Calculated properties

r2SCAN meta-GGA run on Y2O3 [#167] finished: density = 5.15 g/cm³, energy above competing phases = 50 meV/atom, cohesive energy = 7.16 eV/atom [observed: Y2O3 (Ia-3): cohesive energy = 7.21 eV per atom (with the zero-point motion left in, extrapolated to 0 K, from enthalpies of formation and atomisation); Y2O3 (bcc, Ia-3): density = 5.03 g/cm³]